First-principles data

When NaLiS (space group F$\bar{4}$3m, cubic) is calculated with HSEsol, the calculated bandgap is 4.06 eV.

When YRh2Sn (space group I4/mmm) is calculated with r2SCAN-L, the calculated bandgap is 0.00 eV.

We ran SOGGA on AlB$_{2}$N$_{3}$ (space group I$\bar{4}$m2, tetragonal) (ε$_{biax}$ = -0.5% in the (001) plane) and found that its calculated bandgap is 2.85 eV.

When AlSe (space group Immm, orthorhombic) is calculated with HISS, the calculated bandgap is 0.00 eV.

We ran HSE06+D3(BJ) on Ti2S4Br3Cl (space group P1) and found that its calculated bandgap is 1.80 eV.

We ran vdW-DF3-opt1 on Zr$_{4}$MoPd (space group P4/mmm, tetragonal) and found that its calculated bandgap is 0.00 eV.

When ZrFe$_{2}$Si$_{2}$ (space group I4/mmm, tetragonal) is calculated with LDA+U, the calculated bandgap is 0.00 eV.

We ran PBEsol on Zn$_{2}$SnSiAs$_{4}$ (space group I$\bar{4}$, tetragonal) and found that its calculated bandgap is 0.50 eV.

In the lab, BaZrO3 (Pm-3m) shows a band gap of 5.3 eV (cubic perovskite). When cubic BaZrO3 (space group Pm-3m) is calculated with B3PW91, the calculated bandgap is 4.89 eV.

When Rb$_{2}$ScGaBr$_{6}$ (space group R$\bar{3}$, rhombohedral) is calculated with r2SCAN, the calculated bandgap is 2.76 eV.

We ran HSE06 on LaLuNb$_{2}$O$_{8}$ (space group I$\bar{4}$, tetragonal) and found that its calculated bandgap is 5.64 eV.

When Ba4Pd2CuAuP4 (space group Imm2) is calculated with HSE06, the calculated bandgap is 0.00 eV.

Experiment gives unstrained ZnAs (Pbca) a band gap of 0.9 eV (diffuse reflectance). We ran HSE06 on ZnAs (space group P$\bar{1}$, triclinic) (at the lattice parameters of ZnP) and found that its calculated bandgap is 0.00 eV.

Measurements on BaTeO3 (P21/m) find an optical gap of 3.8 eV (from a Tauc plot for direct transitions, at an unstated temperature, by diffuse reflectance, on a powder). We ran HISS on BaTeO$_{3}$ (space group P2$_{1}$/m, monoclinic) and found that its calculated bandgap is 4.32 eV.

We ran PBEsol on TaTiN (space group P$\bar{3}$m1, trigonal) and found that its calculated bandgap is 0.00 eV.

When CdMgTe2 (space group P4/mmm) is calculated with WC, the calculated bandgap is 0.00 eV.

We ran HSE06 on Be$_{2}$CdZnTe$_{4}$ (space group P3m1, trigonal) and found that its calculated bandgap is 2.17 eV.

We ran LDA on Na$_{6}$Al$_{2}$As$_{3}$P (space group Cm, monoclinic) and found that its calculated bandgap is 1.18 eV.

When W$_{2}$V$_{2}$Ge$_{3}$Si$_{5}$ (space group P4mm, tetragonal) is calculated with HSE06, the calculated bandgap is 0.00 eV.

We ran SCAN+rVV10 on Pt$_{2}$GaSi (space group P4/mmm, tetragonal) and found that its calculated bandgap is 0.00 eV.

We ran N12 on Zr3PdAu5Al3 (space group Imm2) and found that its calculated bandgap is 0.00 eV.

We ran r2SCAN on NaHSe (space group C2) and found that its calculated bandgap is 3.17 eV.

We ran HISS+SOC on Cs$_{3}$OI (space group Pm$\bar{3}$m, cubic) and found that its calculated bandgap is 2.09 eV.

When HfScPdAu3 (space group Imm2) is calculated with vdW-DF-cx, the calculated bandgap is 0.00 eV.